ZnCd3O4 in Pm-3m, #221 by MACE-MPA-0 (machine-learned potential) => ΔH_f -1.16 eV per atom
MgCd4O5 in Cm, #8 by DFT (PBEsol) => ΔH_f -1.32 eV per atom
NbMoSe4 in Cm, #8 by r²SCAN+D3(BJ) => ΔH_f -0.86 eV per atom
In2Al3P4As in R3m, #160 by DFT (PBEsol) => ΔH_f -0.38 eV per atom
SnAlInGeO6 in R3, #146 by DFT (PBE) => ΔH_f -1.68 eV per atom
TiSi in Cmmm, #65 by PET-OMAD-S (machine-learned potential) => ΔH_f -0.62 eV per atom [experiment: TiSi (Pnma): formation enthalpy = -164.6 kJ/mol (298 K)]
W2S3Te in Pmn21, #31, nanosheet, layer count 1 by DFT (LDA) (remark: doubtful: it includes the strain energy of another functional's geometry) => ΔH_f -0.74 eV per atom
ScGaO3 in Pnma by DFT (r2SCAN) => ΔH_f -2.95 eV per atom
Sn2Ge3Se2S3 in Cm by revTPSS (remark: doubtful: it includes the strain energy of another functional's geometry) => ΔH_f -0.34 eV per atom
Cs4WSeO6 in P3, #143 by DFT (PBE) (remark: doubtful: it includes the strain energy of another functional's geometry) => ΔH_f -1.59 eV per atom
AuCuSn2 in P-3m1, #164 by DFT (PBEsol) => ΔH_f -0.16 eV per atom
GeSi2C2Sn in Cm, #8 by MS2 (remark: doubtful: it includes the strain energy of another functional's geometry) => ΔH_f 0.46 eV per atom
YCl3 in C2/m, #12 by DFT (LDA) (remark: doubtful: it includes the strain energy of another functional's geometry) => ΔH_f -2.50 eV per atom [experiment: formation enthalpy = -1000 kJ/mol, or -2.5911 eV/atom (single crystal, 298 K)]
VMoH in Cm, #8 by DFT (PBEsol) (remark: doubtful: it includes the strain energy of another functional's geometry) => ΔH_f -0.14 eV per atom
TiPdSi2 in P21/m, #11 by DFT (PBEsol) (remark: doubtful: it includes the strain energy of another functional's geometry) => ΔH_f -0.55 eV per atom
Mg3Zn2O5 in Immm by SevenNet-0+D3(BJ) (machine-learned potential) => ΔH_f -2.28 eV per atom
SnGeSeTe in Pm, #6, nanosheet, layer count 1 by DFT (LDA) (remark: doubtful: it includes the strain energy of another functional's geometry) => ΔH_f -0.11 eV per atom
TaMo2SnS8 in P-6m2 by DFT (r2SCAN) (remark: doubtful: it includes the strain energy of another functional's geometry) => ΔH_f -0.77 eV per atom
HZn2AsO5 in P-1, #2 by MACE-MPA-0 (machine-learned potential) => ΔH_f -1.48 eV per atom [experiment: HZn2AsO5 (Pnnm): formation enthalpy = -1402 kJ/mol (powder, 298.15 K, acid-solution calorimetry in 5 N HCl)]
CoNiSi4 in Pmmn, #59 by PET-OMat-S (machine-learned potential) => ΔH_f -0.43 eV per atom
Na2AlGaF8 in Amm2, #38 by DFT (r2SCAN) => ΔH_f -3.30 eV per atom
KFeCl3 in Pnma by PET-OMat-S (machine-learned potential) => ΔH_f -1.38 eV per atom
Sr2Ni2SiGe in Pmm2 by rev-vdW-DF2 (remark: doubtful: it includes the strain energy of another functional's geometry) => ΔH_f -0.46 eV per atom
Cd4Te2SeS in P-42m by SevenNet-l3i5 (machine-learned potential) => ΔH_f -0.53 eV per atom
SrLa2O4 in Cmcm, #63 by DFT (PBEsol) (remark: doubtful: it includes the strain energy of another functional's geometry) => ΔH_f -3.21 eV per atom
TiSnSe4 in P2/m, sheet, 1 layer by PET-MAD-S 1.6 (machine-learned potential) (remark: doubtful: it includes the strain energy of another functional's geometry) => ΔH_f -0.79 eV per atom
ZrO2 in Pca21, #29 by SevenNet-l3i5+D3(BJ) (machine-learned potential) => ΔH_f -3.39 eV per atom [experiment: ZrO2 (phase not stated): formation enthalpy = -258.2 kcal/mol (298 K)]
NaLiCdSiO4 in Pmm2 by MACE-MPA-0 (machine-learned potential) => ΔH_f -1.85 eV per atom
2H-WTe2 by rev-vdW-DF2 => ΔH_f -0.05 eV per atom [experiment: WTe2 (Pmn21): formation enthalpy = -38 kJ/mol (single crystal, 298.15 K, fluorine combustion calorimetry)]
smithsonite (ZnCO3) in R-3c, #167 by DFT (LDA) (remark: doubtful: it includes the strain energy of another functional's geometry) => ΔH_f -1.71 eV per atom [experiment: formation enthalpy = -812.78 kJ/mol, or -1.6848 eV/atom (smithsonite, 298 K)]
Sn2Ge2SeTe3 in Pm by rev-vdW-DF2 => ΔH_f -0.21 eV per atom
vulcanite CuTe in Pmmn by r²SCAN+D3(BJ) => ΔH_f -0.05 eV per atom [experiment: formation enthalpy = -6 kcal/mol, or -0.13 eV/atom (298 K)]